DFT results

Calculations on LaHfRh2 (space group P4/mmm) with r2SCAN yield a mean atomic volume of 20 A^3/atom. Calculations on ordered Cd0.75Hg0.25Te (space group No. 160) with PBEsol yield a mean atomic volume of 34 A^3/atom. With r2SCAN, we obtain for Cu3Ni (space group No. 194) a mean atomic volume of 11 A^3/atom. Calculations on Hg3Al3S3I2Br (space group No. 157) with PBEsol yield a mean atomic volume of 28 A^3/atom. Calculations on ordered Cs0.5K0.5GaPb (space group No. 99) with HSE06 (remark: doubtful: it relaxed to a cell whose proportions differ from the given one's by over 8%) yield a mean atomic volume of 36 A^3/atom. With PBEsol, we obtain for V7Cr (space group No. 139) ((001) biaxial strain, ε = +3%) a mean atomic volume of 13 A^3/atom. With r2SCAN, we obtain for beta-stannous telluride ([110] axis strained uniaxially by +2%) a mean atomic volume of 33 A^3/atom. In the lab, unstrained SnTe (Fm-3m) shows a volume of 31.55 Å³/atom (diffraction). With vdW-DF, we obtain for Mg2Y2AgAu3 (space group I4mm) a mean atomic volume of 21 A^3/atom. With PBEsol, we obtain for ordered Ga0.25Al0.75P0.5As0.5 (space group No. 25) (at 4.5 GPa) a mean atomic volume of 21 A^3/atom. With PBEsol, we obtain for Ag2HgSnS4 (space group No. 121) a mean atomic volume of 24 A^3/atom. With PET-OMat-S (machine-learned potential), we obtain for RhAl3S6 (space group R-3) a mean atomic volume of 18 A^3/atom. Calculations on LuSbO4 (space group P21/c) with r2SCAN yield a mean atomic volume of 13 A^3/atom.